Calculated properties

NiGaSb in R-3m by r²SCAN -> volume 18 Å^3/atom
4H-SiC, under 2.5 GPa pressure by DFT-LDA -> volume 10 Å^3/atom [measured: SiC (R3m) at ambient pressure: volume 10.35 Å³/atom (diffraction)]
Sc2ZrIn in Pmm2 by GGA-PBEsol -> volume 22 Å^3/atom
B2CTe in I-42d by GGA-PBEsol -> volume 11 Å^3/atom
CuAlCOCl4 in P-1, under uniaxial strain of -1% in the [100] direction by r2SCAN+D3(BJ) -> volume 23 Å^3/atom [measured: unstrained CuAlCOCl4 (P-1): volume 24.41 Å³/atom (298 K, diffraction)]
Hf2N2Te in Immm by r²SCAN -> volume 19 Å^3/atom
Cd3Hg2Zn2Se7 in R3m by GGA-PBEsol -> volume 27 Å^3/atom
RuB2 in Pmmn by HSE -> volume 9 Å^3/atom [measured: volume 8.97 Å³/atom (diffraction)]
CoAgTe4 in P2/m, under 0.5 GPa pressure by r²SCAN -> volume 26 Å^3/atom
Al5N4P in Imm2 by rMS-RPBEl -> volume 12 Å^3/atom
Ag3Al in R-3m by EAM (force field) -> volume 17 Å^3/atom
Mg2BC2 in I4/mmm by HSE -> volume 11 Å^3/atom
K3F2Br in Immm by SG4 -> volume 26 Å^3/atom
HfSnS4 in P3m1 by vdW-DF-C09 -> volume 22 Å^3/atom
SrCu3Ag2 in P6/mmm by r²SCAN -> volume 18 Å^3/atom
ordered Ba0.5Sr0.5Pd2Sn2 in P-1 by PET-OMAD-S (machine-learned potential) -> volume 24 Å^3/atom